DFT results

crystal	space group	system	functional	calculated energy band gap [eV]	experiment
NbN	-	(10-10) film, about 10 Å thick, with Ta for the outermost Nb	HSE06	0.00	-
Ge2TeSe	No. 6	-	PBE0@PBE	1.08	-
OsGa3	No. 136	-	PBEsol	0.60	-
2H-GaAs	-	(10-10)-oriented surface, 10.5 Å thick	PBE	0.88	bulk GaAs (phase not stated): band gap = 1.4 eV (cesiated surface)
MgCd2Te3	No. 156	(11-20)-oriented surface, 9.3 Å thick	HSE06@PBE	2.34	-
Fe3Ni2	-	(001) film, about 13 Å thick ({100} on the underlying tetragonal axes), with Pt for the outermost Ni	LDA	0.00	-
CoPd2Ni	No. 25	(110)-oriented surface, 8.5 Å thick	r²SCAN	0.00	-
Cd2ZnTe3	P3m1	(11-20) surface, 4.5 Å film	PBEsol	2.10	-
CaCl2	No. 164	-	HSE06@PBE	6.89	CaCl2 (Pnnm): band gap = 10.5 eV (single crystal, XPS and quantum yield)
SnSSe	No. 109	(110)-oriented surface, 5.3 Å thick	PBEsol	0.78	SnSSe (alloy, P-3m1): band gap = 1.59 eV (nanostructure, diffuse reflectance)
orthorhombic perovskite SrHfO3	No. 62	(001)-oriented surface, 11.5 Å thick	LDA	3.73	SrHfO3 (Pnma): band gap = 6.1 eV (film, spectroscopic ellipsometry)
Bi2Te2Se	-	freestanding sheet	PBEsol+D3(BJ)	1.20	-
MgZnO2	Pmc21	(010) surface, 5.6 Å film	PBEsol	2.08	Mg0.5Zn0.5O (alloy): band gap = 4.5 eV (film, metastable solid solution)
LiBeAs	P4/nmm	-	HSE06@PBE	1.66	-
MgZnSe2	No. 156	(11-20)-oriented surface, 8.3 Å thick	PBE+D3(BJ)	2.37	-
ZrGeSi4N8	No. 216	-	HSE03	4.11	-
AlTaO4	P2/c	(001) surface, 4.9 Å film	HSE06@PBE	4.58	-
Ga6AsSb5	Cm	-	PBE	0.00	-
α-Al2O3	-	(0001)-oriented surface, 4.3 Å thick	WC	3.58	bulk Al2O3 (α, R-3c): band gap = 8.7 eV (single crystal)
zincblende SiGe	-	(110)-oriented surface, d_slab = 7.9 Å, hydrogen termination	r²SCAN	1.48	Si0.5Ge0.5 (alloy, amorphous): optical gap = 1.45 eV (film, hydrogenated a-Si,Ge:H, about 50 at.% Ge, glow discharge, Tauc plot)
β-BeO	-	(001)-oriented surface, 9.4 Å thick	PBE+D3	5.43	bulk BeO (P63mc): band gap = 10.6 eV
GeSiO4	Cmmm	(010) surface, 12.3 Å film	HSE06@PBE	4.06	-
RuNiSi4	-	(101) film, about 13 Å thick ({111} on the underlying cubic axes)	vdW-DF-cx	0.00	-
2H-WTe2	-	-	PBE0@PBE	1.81	WTe2 (1T' monolayer, Pmn21): band gap = 0.06 eV (monolayer, film, doped, ARPES)
Ag2O	-	slab model of the (111) surface, t ≈ 8 Å, outermost O atoms replaced with Se	HSE06@PBE	1.95	-
c-Si	-	(111)-oriented surface, d_slab = 12.6 Å, hydrogen termination	LDA	0.93	bulk Si (cubic, Fd-3m): band gap = 1.12 eV (298 K)
Mg4S3Te	No. 156	(11-20)-oriented surface, 8.3 Å thick	rSCAN	3.04	-
1T-SnS2	-	freestanding sheet, layer count 3	LDA	1.13	SnS2 (P-3m1): band gap = 2.27 eV (monolayer)
Sb4Se3Te3	No. 8	freestanding sheet, 1L	HSE06@PBE	0.96	bulk Sb2Se1.5Te1.5 (alloy): optical gap = 0.09 eV (optical properties)
InAlB2Sb4	No. 8	(010)-oriented surface, 8.1 Å thick	PBE+D3(BJ)	0.38	-
BiSbSe2Te	No. 160	freestanding sheet, 1L	r2SCAN+D3(BJ)	1.15	bulk BiSbSe2Te (phase not stated): band gap = 0.3 eV (single crystal, approximate, bulk gap of topological insulator)
tetragonal scheelite BiVO4	I41/a	-	BLYP	2.11	-